Simulation summary

When Ge2Br in #164 is calculated with DFT-HSE06, the calculated least direct gap is 0.92 eV.
We ran DFT-r2SCAN on Ga3HfN4 in P3m1 and found that its share of sunlight that a flat surface absorbs is 67 %, its plasmonic quality −ε1/ε2 at 633 nm is 0.00, its reflectance at 633 nm is 35 %, its transmittance of daylight through a film 10 nm thick is 76 %, its contrast of the reflectance between polarisations at 633 nm is 13 points and its ratio of the second-greatest to the greatest of the three principal plasma energies is 1.
When NbSi2P4H in P63/mmc is calculated with r2SCAN+rVV10, the magnetic moment is 0.00 μB per atom.
When TiRuGe in #46 is calculated with r2SCAN, from the optical spectrum, the plasma energy of the free electrons is 1.71 eV.
When YAl4B in P6/mmm is calculated with DFT-r2SCAN, the density is 3.52 g/cm³, the energy above competing phases is 192 meV/atom, the cohesive energy is 4.29 eV/atom and the states at Fermi level is 0.35 per eV per atom.
We ran DFT (LDA) on V3RhH in #131 and found that its density is 7.95 g/cm³ and its states at Fermi level is 0.78 per eV per atom.
When hexagonal Sb2Te in #164 is calculated with DFT-r2SCAN, the formation energy is -0.07 eV per atom.
We ran DD-RSH-CAM with spin-orbit coupling on SrZnSnS4 in #40 and found that its calculated excess of the least direct gap over the band gap by DD-RSH-CAM is 0.00 eV.
We ran DFT-r2SCAN on RbBa3Bi4O12 in #229 and found that its density is 7.79 g/cm³, its energy above competing phases is -2 meV/atom, its cohesive energy is 4.33 eV/atom and its states at Fermi level is 0.11 per eV per atom.
We ran DFT-r2SCAN on TlPb3Se3S in Pm-3m and found that its magnetic moment is 0.00 μB per atom.
We ran DFT-r2SCAN on Ta2VO6 in P42/mnm and found that its density is 8.15 g/cm³, its energy above competing phases is -47 meV/atom and its cohesive energy is 7.15 eV/atom.
We ran a learned potential on La2MgBe2Si4 in #65 and found that its height above the crystal of the lowest other structure that a search finds, as a learned potential, and not DFT, relaxes both is -105 meV per atom.
When CuI in P4/nmm is calculated with r2SCAN+D4, the energy above competing phases is 32 meV/atom.
We ran r2SCAN, averaged at 300 K on TeO2 in #14 and found that its mean hole mass is 1.13 mₑ.
When BaI2 in #189 is calculated with r2SCAN+rVV10, the lowest optical vibration at Γ is 37 cm⁻¹, the highest vibration at Γ, with the longitudinal shift is 130 cm⁻¹ and the mean frequency of the polar vibrations is 52 cm⁻¹.
We ran DFT-r2SCAN on ScTiN2 in R-3m and found that its width of the clear window above the lowest plasmon is 0.00 eV, its width of the hyperbolic range of photon energy is 0.38 eV, its chroma C* is 29, its lightness L* is 57, its redness a* is 23 and its yellowness b* is 17.
When Rb8Ge3S8 in #8 is calculated with r2SCAN+rVV10, the magnetic moment is 0.00 μB per atom.
In experiments on ZnSe (cubic, F-43m), the electronic permittivity is 5.9. When hexagonal ZnSe is calculated with DFT-r2SCAN, the electronic permittivity is 6.29, the lowest optical vibration at Γ is 55 cm⁻¹, the highest vibration at Γ, with the longitudinal shift is 249 cm⁻¹ and the mean frequency of the polar vibrations is 205 cm⁻¹.
Measurements on MgCO3 (R-3c) find a volume of 9.31 Å³/atom (297 K, diffraction). When MgCO3 in R32 is calculated with DFT-r2SCAN, the volume is 9.7 Å³ per atom.
When BiSF in P4/nmm is calculated with r2SCAN+rVV10, the formation energy is -1.43 eV per atom.
When CaInSeBr3 in #156 is calculated with r2SCAN+rVV10, the density is 4.10 g/cm³, the energy above competing phases is 34 meV/atom and the cohesive energy is 3.54 eV/atom.
When TlGa(BO3)2 in R-3 is calculated with DFT-r2SCAN, the formation energy is -2.03 eV per atom.
When Li2CeP2 in #164 is calculated with DFT-r2SCAN, the magnetic moment is 0.00 μB per atom.
We ran r2SCAN+D4 on CuHgAlBr6 in #5 and found that its volume is 30.8 Å³ per atom.